First-principles data

1. Cd2MnI6 [P-31m]: HSE total magnetic moment per atom 0.56 Bohr magnetons per atom
2. WNi3 [R-3m]: OFR2 total magnetic moment per atom 0.46 Bohr magnetons per atom
3. B2 CoFe [Pm-3m, no. 221], (110) in-plane biaxial strain of +2.4%, no out-of-plane cell relaxation: HISS total magnetic moment per atom 2.50 Bohr magnetons per atom [lab value: unstrained CoFe (Pm-3m): saturation moment per atom = 2.42 μB (ordered alloy)]
4. TiRuNiZn [Pmmm, no. 47], at the lattice parameters of ScRuNiZn: rSCAN total magnetic moment per atom 0.00 Bohr magnetons per atom
5. NiCoS2 [P-4m2, no. 115]: r²SCAN+rVV10 total magnetic moment per atom 0.00 Bohr magnetons per atom
6. SrMoF6 [P312, no. 149], under biaxial strain of +0.8% in the (11-20) plane: AM05 total magnetic moment per atom 0.25 Bohr magnetons per atom
7. L10 NiFe, ε_[100] = +3%, uniaxial: DFT-LDA total magnetic moment per atom 1.49 Bohr magnetons per atom [lab value: unstrained Fe0.5Ni0.5 (alloy, Fm-3m): saturation moment per atom = 1.65 μB (magnetisation)]
8. Cs2MoF5 [P4/mmm, no. 123], under biaxial strain of -0.75% in the (001) plane: r²SCAN+D3(BJ)-ATM (remark: not the ground state) total magnetic moment per atom 0.38 Bohr magnetons per atom
9. SrRuO3 [I4/mcm], -2% uniaxial strain along [001]: AM05 total magnetic moment per atom 0.29 Bohr magnetons per atom [lab value: unstrained SrRuO3 (GdFeO3-type orthorhombic perovskite, Pnma): saturation moment per atom = 0.32 μB (approximate)]
10. TiAg2 [Cmcm, no. 63]: DFT-LDA (remark: not the ground state) total magnetic moment per atom 0.14 Bohr magnetons per atom
11. TiFeCoSi [F-43m, no. 216], under biaxial strain of -0.75% in the (001) plane: vdW-DF total magnetic moment per atom 0.25 Bohr magnetons per atom [lab value: unstrained TiFeCoSi (F-43m): saturation moment per atom = 0.3108 μB (magnetometry)]
12. FeMn3PtNi4 [Imm2]: GGA-PBEsol (remark: not the ground state) total magnetic moment per atom 1.48 Bohr magnetons per atom